{"compound": "Ca2Al2Te5", "space_group": "P-3m1", "method": "rev-vdW-DF2", "calculated direct band gap [eV]": 0.305}
{"compound": "trigonal HfZr₄Se₅Te₅", "space_group": "P3m1", "method": "rev-vdW-DF2", "electronic DOS in a window of about ±0.4 eV centered on the Fermi energy [states/eV per atom]": 0.289}
{"compound": "orthorhombic Ta₃CoAu₂Zn₆", "space_group": "Cmmm", "method": "r2SCAN+rVV10", "remark": "not the ground state", "mean atomic volume [A^3/atom]": 15}
{"compound": "tetragonal La₂AsPO₈", "space_group": "I4̄", "system": "uniaxial [100] strain of +2%", "method": "HSE06", "mean atomic volume [A^3/atom]": 13}
{"compound": "C6H13ClN2", "space_group": "Cmc21", "system": "at 3 GPa", "method": "r2SCAN+D4", "calculated direct band gap [eV]": 5.232}
{"compound": "hexagonal TiVIr₆", "space_group": "P6̄m2", "system": "at 20 GPa", "method": "PBEsol", "electronic DOS in a window of about ±0.2 eV centered on the Fermi energy [states/eV per atom]": 0.546}
{"compound": "monoclinic HgMnBr₆", "space_group": "C2/m", "method": "SCAN+rVV10", "formation energy [eV atom⁻¹]": -0.8}
{"compound": "Hg3ZnS2Se2", "space_group": "P3m1", "system": "+1% uniaxial strain along [1-100]", "method": "LAK", "remark": "doubtful: the gap is so narrow that the bands may be crossed or inverted", "calculated direct band gap [eV]": 0.058}
{"compound": "hexagonal Hf₂CAs", "space_group": "P6₃/mmc", "system": "-2% isotropic strain within the (0001) plane", "method": "PBEsol", "electronic DOS in a window of about ±0.2 eV centered on the Fermi energy [states/eV per atom]": 0.588, "E(ε) − E(0) [meV/atom]": 10.58, "average in-plane stress (tensile positive) [GPa]": -4.587}
{"compound": "orthorhombic HfTiNi", "space_group": "Pnma", "method": "HSE06", "bulk modulus B0 [GPa]": 146}
{"compound": "orthorhombic VWB₄", "space_group": "Pmmm", "method": "MS-PBEl", "electronic DOS in a window of about ±0.2 eV centered on the Fermi energy [states/eV per atom]": 0.409}
{"compound": "rhombohedral Cd₃Be₂Se₄Te", "space_group": "R3m", "method": "BEEF-vdW", "mean atomic volume [A^3/atom]": 26}
{"compound": "rhombohedral Rh₃Al₃Si", "space_group": "R3̄m", "method": "PBEsol", "softest optical mode frequency at q = 0 (negative if unstable) [cm⁻¹]": 58.22}
{"compound": "LuHI2", "space_group": "P63/mmc", "system": "-0.8% uniaxial strain along [11-20]", "method": "HSE06+D3", "remark": "doubtful: the cell may not be fully relaxed", "uniaxial stress σ (positive in tension) [GPa]": -0.712}
{"compound": "Cr2Co3Sn2", "space_group": "R3m", "method": "PET-OMat-S (machine-learned potential)", "modulus of rigidity (Hill average) [GPa]": 54.26, "aggregate Young's modulus Y (VRH) [GPa]": 141.8, "elastic stiffness coefficient c11 [GPa]": 204.8, "elastic stiffness coefficient c12 [GPa]": 103.3, "elastic stiffness coefficient c13 [GPa]": 72.35, "elastic stiffness coefficient c33 [GPa]": 197.3}
{"compound": "N", "space_group": "C2221", "system": "at 1.5 GPa", "method": "r2SCAN+D3(BJ)", "calculated direct band gap [eV]": 7.570, "experiment": "N2 (Pa-3): optical gap 8.5 eV (film, 6 K, VUV absorption)"}